crystal	symmetry	system	method	volume [A^3/atom]	measured
Er3Cu3Sb4	I-43d, No. 220	-	HSE06+D3	20.1	-
Ti3N	R-3c, No. 167	-	r²SCAN+rVV10	13.7	-
AgZn3InS5	P1	-	r2SCAN meta-GGA	21.4	-
Li3Ta7O19	P63/m	-	HSE06 hybrid DFT	11.5	-
Lu16Zr15SiO56	Cm	-	r2SCAN meta-GGA	15.5	-
Na2CdTe2	Ibam, No. 72	-	r2SCAN meta-GGA	31.5	-
Bi2Sb2S3	R-3m	no spin	r²SCAN+D4	28.0	-
ThZr15O32	P1, No. 1	-	PBE0	12.0	-
CaVSiO5	P2_1/c, No. 14	-	HSE06 hybrid DFT	11.3	-
NpSe2Br2	P-1, No. 2	-	r²SCAN+rVV10	31.1	-
BiIrO4	P2_1/c, No. 14	-	r²SCANh	12.7	-
Hf3Sb	I-4, No. 82	-	r²SCAN+rVV10	22.0	-
Al3SiCN3	P3m1, No. 156	-	r2SCAN meta-GGA	10.4	-
CaAuSb	F-43m	-	r2SCAN meta-GGA	25.8	CaAuSb (P63/mmc): volume = 23.85 Å³/atom (diffraction)
PdAg2S	Cmcm, No. 63	-	r2SCAN meta-GGA	17.4	-
Cu2HgSiSeS3	Cm	-	r2SCAN meta-GGA	19.9	-